Computed values

Re₂O₄Cl₅ in P1 (+1.5% biaxial strain in the (001) plane) was studied in rev-vdW-DF2, where its largest spin moment on one atom equals 0.708 μB, its energy relative to the unstrained cell equals 0.145 meV/atom and its mean in-plane stress, positive in tension equals 0.277 GPa.
Within PBE, PtNiSi2 in Pmc21 (+2% uniaxial strain along [010], other dimensions held) is found to have a density of states at the Fermi level of 0.284 states/eV per atom, an energy relative to the unstrained cell of 4.107 meV/atom and a uniaxial stress, positive in tension of 4.652 GPa.
Within WC, Tl₂Ga₂SbBi₃ in Pm (-1.2% biaxial strain in the (001) plane) is found to have a density of states within about 0.2 eV of the Fermi level of 0.471 states/eV per atom.
CoRuTa4 in P4/mmm was studied in r²SCAN, where its density of states at the Fermi level equals 0.627 states/eV per atom, its spin polarisation near the Fermi level equals 47.32 % and its largest spin moment on one atom equals 1.081 μB.
Be₃ZnO₄ in I4̄2m (+1.5% biaxial strain in the (001) plane, other dimensions held) was studied in PBE0@PBE, where its calculated smallest direct gap equals 6.880 eV.
MoTe₄Br in P1̄ (at 4 GPa) was studied in MACE-MPA-0+D3(BJ) (machine-learned potential) (remark: doubtful: it relaxed to a cell whose proportions differ from the given one's by over 8%), where its volume equals 25.6 Å³ per atom.
Within PBE, VCd₇Ge in Cmmm is found to have a lattice constant a of 9.510 Å, a lattice constant b of 16.43 Å and a lattice constant c of 5.016 Å.
Co₂PtPd in P4mm (-3.6% biaxial strain in the (110) plane, other dimensions held) was studied in EAM (force field), where its mean in-plane stress, positive in tension equals -18.57 GPa.
Sc₃InGa₂N₆ in Cm (+0.75% biaxial strain in the (001) plane) was studied in MACE-MPA-0 (machine-learned potential), where its volume equals 11.2 Å³ per atom.
Within TPSS, W7Mo in P-4m2 (-1% uniaxial strain along [110]) is found to have a calculated band gap of 0.00 eV.
IrPt₂NiSi₄ in Pm (-4.5% biaxial strain in the (001) plane, other dimensions held) was studied in PBEsol, where its mean distance to the nearest neighbour equals 2.322 Å, its shortest distance from Ni to its first shell of neighbours equals 2.297 Å and its longest distance from Ni to its first shell of neighbours equals 2.798 Å.
Within PBE+D3(BJ), ordered Al₃Si₀.₅Ge₀.₅ in P6̄m2 (+3% uniaxial strain along [1-100]) (remark: doubtful: the k-mesh, or the interpolation on it, may be too coarse) is found to have a density of states within about 0.2 eV of the Fermi level of 0.446 states/eV per atom.
Within PBE+U, LiV₆O₁₅F in Amm2 is found to have a net magnetic moment of 0.00 μB per atom.
Ni₂InSb in P2₁ (at 3 GPa) was studied in r²SCAN, where its density of states within about 0.2 eV of the Fermi level equals 0.412 states/eV per atom.
TaWN₂ in P3m1 was studied in PET-OMat-S (machine-learned potential), where its volume equals 12.6 Å³ per atom.
KLiTe in P4/nmm (-1% biaxial strain in the (001) plane) was studied in SevenNet-l3i5 (machine-learned potential), where its lowest optical phonon at the zone centre (negative if imaginary) equals 59.21 cm⁻¹.
Within HSE06, Pb₃ZrTi₂O₉ in Cmmm is found to have a calculated band gap of 3.30 eV.
Within rev-vdW-DF2, NbTaC2 in R3m is found to have a density of states within about 0.2 eV of the Fermi level of 0.420 states/eV per atom and a mean Fermi velocity of 5.438 10⁵ m/s.
Within PET-OMAD-S (machine-learned potential), HfO2 in P42/nmc (+2% uniaxial strain along [001]) (remark: without LO-TO splitting) is found to have a highest zone-center phonon frequency of 658 cm⁻¹. Experiment gives unstrained HfO2 (monoclinic, P21/c) a highest zone-centre phonon of 774 cm⁻¹ (highest Raman-active mode, Raman spectroscopy).
wurtzite ZnS in P63mc (started as wurtzite) was studied in PBEsol, where its volume equals 19.2 Å³ per atom. In the lab, it shows a volume of 19.81 Å³/atom (diffraction).
ordered Al₀.₅InGa₀.₅S₃ in R3 was studied in PBEsol, where its formation energy equals -0.68 eV per atom.
Within WC, BaFeO₃ in Pm3̄m (+2.25% shear strain between [001] and [110]) is found to have a density of states within about 0.2 eV of the Fermi level of 0.225 states/eV per atom, a spin polarisation near the Fermi level of -25.48 %, a largest spin moment on one atom of 2.797 μB, an energy relative to the unstrained cell of 2.353 meV/atom and a shear stress of 2.800 GPa.
Within PBE, HfNbO₄ in Pmmn (+1.5% biaxial strain in the (001) plane, other dimensions held) (remark: doubtful) is found to have an energy relative to the unstrained cell of 8.843 meV/atom.
Pb₂SbI in P3m1 was studied in PBE, where its formation energy equals -0.28 eV per atom.
Within PBE, Fe₃TeO₆ in R3 (+1.5% uniaxial strain along [0001]) is found to have a volume of 11.4 Å³ per atom.
LaAuIn in P-62m was studied in PET-MAD-S 1.6 (machine-learned potential), where its formation energy equals -0.86 eV per atom.
Within PBEsol, Zr₂Ti₂CoPt in C2/m (+2% biaxial strain in the (100) plane) is found to have a density of states within about 0.2 eV of the Fermi level of 0.934 states/eV per atom, an energy relative to the unstrained cell of 8.324 meV/atom and a mean in-plane stress, positive in tension of 4.103 GPa.
Within PBEsol, Zr₃CN₂ in P3̄m1 (+1% biaxial strain in the (0001) plane) is found to have a lattice constant a of 3.287 Å, a lattice constant c of 7.890 Å, a density of 7.056 g/cm³, a mean distance to the nearest neighbour of 2.294 Å, a shortest distance from Zr to its first shell of neighbours of 2.284 Å and a longest distance from Zr to its first shell of neighbours of 2.340 Å.
Within PBE, TiNb3Ru4 in Cmmm (+2% uniaxial strain along [100], other dimensions held) is found to have a calculated band gap of 0.00 eV.
Within LDA, ordered Hf₀.₂Ti₀.₈S₀.₆Se₁.₄ in P3m1 is found to have a volume of 19.7 Å³ per atom.
PbCdS₂ in R3m was studied in PBEsol, where its calculated smallest direct gap equals 1.797 eV.
Within MACE-MPA-0 (machine-learned potential), pyrite-type palladium diselenide (-1.5% biaxial strain in the (111) plane, other dimensions held) is found to have an energy relative to the unstrained cell of 4.655 meV/atom and a mean in-plane stress, positive in tension of -2.556 GPa.